First-principles data

CdGeAsSb [Cc] by DFT (PBEsol) => volume 27.8 Å³/atom
NbWSi [Fmmm] by r2SCAN+SOC => volume 15.3 Å³/atom
TiTaWMo [Pm] by r2SCAN meta-GGA => volume 16.4 Å³/atom
BaAuSi2P3 [P21/m] by MS0 => volume 23.6 Å³/atom
Ba3SrMg2P4 [Cm] by vdW-DF3-opt2 => volume 29.2 Å³/atom
Zr2CuSn [P4/mmm] by optPBE-vdW => volume 20.0 Å³/atom
Nb3VAu3 [P-6m2] by r2SCAN meta-GGA (remark: not the ground state) => volume 17.7 Å³/atom
In2Al2PSb3 [Pmm2] by HSE06 hybrid DFT => volume 29.5 Å³/atom
PbBi2HfO6 [R3] by r2SCAN+rVV10 => volume 15.4 Å³/atom
BaPdZn2Si [I4mm] by vdW-DF3-opt2 => volume 20.5 Å³/atom
rhombohedral BaTiO3 [R3m], uniaxially strained by +0.5% along [11-20] by PET-OMat-S (machine-learned potential) => volume 13.6 Å³/atom; vs observed: unstrained BaTiO3 (R3m): volume = 12.83 Å³/atom (diffraction)
L12 SnPt3 by PET-OMAD-S (machine-learned potential) => volume 16.0 Å³/atom; vs observed: volume = 16.00 Å³/atom (diffraction)
Zn2ScGa3O8 [R-3m] by DFT (PBEsol) => volume 10.7 Å³/atom
ordered GaP0.5Sb0.5 [R3m] by optB88-vdW => volume 25.2 Å³/atom
ordered Ge0.5Si0.5 [Iba2] by DFT-LDA => volume 18.8 Å³/atom
NiSn4 [I4/mmm] by DFT (PBEsol) => volume 23.3 Å³/atom
CdZn7Se2Te6 [Pmm2], under biaxial strain of +1.6% in the (010) plane by MACE-MPA-0 (machine-learned potential) => volume 29.7 Å³/atom
AuAlF6 [R-3] by r2SCAN meta-GGA => volume 12.1 Å³/atom
Li2TeIBr5 [Cm] by MACE-MPA-0+D3(BJ) (machine-learned potential) => volume 28.6 Å³/atom
YPtAuAg [I-4m2] by MS-PBEl => volume 18.5 Å³/atom
Ba2Pd3 [Immm] by DFT (PBEsol) => volume 24.3 Å³/atom
YScRhNi [F-43m] by DFT-LDA => volume 16.9 Å³/atom
Rb2NaAlCl6 [Fm-3m] by DFT-LDA => volume 23.8 Å³/atom
BaCaIr2Ge6 [Amm2], at 9 GPa by r2SCAN+SOC => volume 18.8 Å³/atom
GeSi5 [I-4m2] by r2SCAN meta-GGA => volume 20.5 Å³/atom
InAl3Sb2As2 [Amm2] by HSE06 hybrid DFT => volume 27.3 Å³/atom
HgMg3S2Te2 [R3m] by HSE06 hybrid DFT => volume 28.3 Å³/atom
Ca3GaO [Pm-3m] by r2SCAN meta-GGA => volume 21.8 Å³/atom
ordered Ge0.5Si2.5N4 [F-43m], at 6 GPa by PET-OMAD-S (machine-learned potential) => volume 8.4 Å³/atom
InCuHfSe3 [Cmcm] by PET-OMAD-S (machine-learned potential) => volume 22.0 Å³/atom
B4NP3 [P3m1] by DFT-LDA => volume 10.0 Å³/atom
SrCaSc2P2O2 [Pm] by N12 => volume 21.8 Å³/atom